Computed values

SnC (space group P63mc) by PBEsol => electron effective mass 0.09 m_e
AlSc2InN4 (space group P2/m) by PBEsol => mean distance from the Al site to its 6 nearest neighbours 2.159 Å
AgPAsN (space group I212121) by BEEF-vdW => density of states within about 0.2 eV of the Fermi level 0.053 states/eV per atom
tetragonal TaAs (space group I4₁md), uniaxial strain ∥ [100]: +1% by r2SCAN => lattice constant c 11.71 Å, density 12.21 g/cm³, mean distance to the nearest neighbour 2.612 Å, shortest distance from As to its first shell of neighbours 2.608 Å, longest distance from As to its first shell of neighbours 2.623 Å, mean transverse strain -0.380 % [measured: unstrained TaAs (I41md): a = 3.431, c = 11.625 Å]